crystal  symmetry  functional  result  observed
strontium gallium silicide Sr3Ga2Si2  Immm  r2SCAN  V/N 27 Å³/atom  -
In5Cr3O12  I213  a calculation of effective masses (r2SCAN on HSE06's structure, without spin-orbit coupling)  abs(E_v↑ − E_v↓) 1.35 eV  -
LiCs2AsO4  Cmc21  r2SCAN+rVV10  V/N 18 Å³/atom  volume 18.69 Å³/atom (diffraction)
Li3PH(BH4)  Cm  G₀W₀@r2SCAN (without spin-orbit coupling, for such light atoms)  calculated lowest direct energy gap at the G0W0 level including spin–orbit interaction 4.88 eV; calculated energy difference between the lowest direct and fundamental quasiparticle gaps (G₀W₀ including spin–orbit coupling) 0.92 eV  -